Calculated properties

formula	symmetry	system	method	calculated band gap [eV]	observed
Rb2InScF6	#225	-	r²SCAN	4.0	-
Si-III	-	pressurized to 1.5 GPa	LDA (VWN)	0.0	Si (BC8, Ia-3) at ambient pressure: band gap = 0.03 eV (direct)
Hf3Mo3Sn2	R32	+2.4% biaxial strain in the (11-20) plane	PBEsol	0.0	-
perovskite MgGeO3	#62	under uniaxial strain of +3% in the [001] direction	PBE	2.9	unstrained MgGeO3 (Pbca): optical gap = 5.68 eV (polycrystal, 295 K, diffuse reflectance)
2H epsilon-GaSe	-	under uniaxial strain of +1.2% in the [11-20] direction	LDA	0.5	unstrained GaSe (P-6m2): band gap = 2.0 eV (300 K)
HfSn2GeO8	#47	+1.6% isotropic strain within the (100) plane	r²SCAN	1.8	-
ordered WSe1.25Te0.75	#156	-	HSE06@PBE	0.7	-
Cd6SeTe5	#164	-	PBEsol	0.0	-
Sc2Se2Te	-	atomically thin sheet, +0.75% in-plane biaxial strain	HSE03	1.2	-
In2GaN3	#156	-	LDA	0.0	-
In4PAs3	P-43m	-	HSE06+D3(BJ)	0.7	-
perovskite-type RbNbO3	#38	-	GW (G₀W₀@PBEsol)	3.9	-
ordered NbAs0.75P0.25	#1	ordering with P1 symmetry, 44% of pairs unlike	HSE06	0.0	-
Cd2ZnS2Se	P3m1	-	GW (G₀W₀@PBE)	1.2	-
cubic BaSnO3	Pm-3m	-	PW91	0.5	band gap = 2.99 eV (cubic perovskite, single crystal, 297 K, indirect, optical transmission)
6H-ZnS	P63mc	+0.8% biaxial strain in the (0001) plane	GLLB-SC	3.7	unstrained ZnS (6H, P63mc): band gap = 3.84 eV
Sr2Sn2O5Te	#97	pressurized to 2 GPa	TPSS	0.0	-
HfZrNi2Sn2	#160	under uniaxial strain of -2% in the [0001] direction	GW (G₀W₀@PBE)	0.7	-
ScAgSTe	#25	-	HSE06	0.6	-
BiInGa2O6	R3	+3.6% shear strain between [1-100] and [0001]	GLLB-SC	3.4	-
Bi2AlRuO6	R3	-	rSCAN	0.0	-
ordered Mg0.6Zn0.4O	#166	pressurized to 8 GPa	HSE06	4.3	-
Sn3GeSi2N8	#6	+1.5% biaxial strain in (100), no Poisson relaxation	PBEsol	1.1	-
Be2Si	Fm-3m	-0.5% biaxial strain in the (001) plane	LDA	0.0	-